crystal; space group; system; method; remark; result; observed
orthorhombic TaNbFeOsSb₂; Pmm2, orthorhombic; -; r2SCAN meta-GGA; -; "density 11.35 g/cm³; energy above competing phases 27 meV/atom; cohesive energy 5.65 eV/atom"; -
rhombohedral Li₃PbSb₃Te₇; R3, rhombohedral; -; r2SCAN meta-GGA; -; net magnetic moment 0.0 μB/atom; -
rhombohedral Ti₃Mo₄C₇; R3̄m, rhombohedral; -; r2SCAN meta-GGA; -; bulk modulus 322 GPa; -
monoclinic HfTaO₃N; P2₁, monoclinic; (111̄) slab; r2SCAN meta-GGA; -; surface energy 1.5 J/m2; -
rhombohedral Hg₅Bi₂; R3̄m, rhombohedral; -; r2SCAN+rVV10; -; volume 26 Å³/atom; -
orthorhombic HgAsP; Pna2₁, orthorhombic; (011) slab; r2SCAN meta-GGA; may be polar; surface energy 0.5 J/m2; -
LiSr4CeCd4As7; R3m; -; r2SCAN meta-GGA; -; volume 26 Å³/atom; -
LaAgO2; R-3m; -; r2SCAN meta-GGA; -; "density 5.95 g/cm³; cohesive energy 5.49 eV/atom"; -
rhombohedral cadmium metatitanate; -; -; r2SCANh; -; "calculated least direct gap 4.51 eV; calculated band gap with spin-orbit coupling 4.41 eV; density 5.90 g/cm³; energy above competing phases -27 meV/atom"; "density = 5.8 g/cm³ (ilmenite); CdTiO3 (R-3): band gap = 4.0 eV (film, 151.04 nm, UV-Vis transmission), band gap = 4.03 eV (film, 174.85 nm, UV-Vis transmission)"
Ba2AgAsTe; P63/mmc; -; r2SCAN+rVV10; -; volume 33 Å³/atom; -
AlSiP; P3m1; -; r2SCAN+rVV10; -; "density 2.33 g/cm³; energy above competing phases 58 meV/atom; cohesive energy 4.46 eV/atom"; -
zinc-blende GaAs; F-43m; temperature: 300; DFT (PBEsol); -; "lattice thermal conductivity in its best direction at 300 K by the Boltzmann equation in PBEsol 38.06 W/(m K); mean lattice thermal conductivity with one isotope of each element at 300 K by the Boltzmann equation in PBEsol 38.75 W/(m K); share of the heat-carrying phonons' scattering that is by four-phonon collisions at 300 K by the Boltzmann equation in PBEsol 11.6 %; free path beyond which half of the heat is carried at 300 K by the Boltzmann equation in PBEsol 246.0 nm; lattice thermal conductivity along a at 300 K by the Boltzmann equation in PBEsol 38.06 W/(m K); lattice thermal conductivity along b at 300 K by the Boltzmann equation in PBEsol 38.06 W/(m K)"; thermal conductivity = 46 W/(m K) (typical value)
Na4Al2TaNbO10; Pm; -; r2SCAN meta-GGA; -; volume 12 Å³/atom; -
orthorhombic Y₂HfO₅; Cmcm, orthorhombic; (110) slab; r2SCAN meta-GGA; -; ionization energy 5.8 eV; -
defect pyrochlore TlTaO₃; -; -; r2SCAN meta-GGA; -; "density 9.50 g/cm³; energy above competing phases -56 meV/atom; cohesive energy 6.19 eV/atom"; -
tetragonal TiTa₂W₃Ru₃Sn; P4/nmm, tetragonal; -; r2SCAN meta-GGA; -; formation energy -0.2 eV/atom; -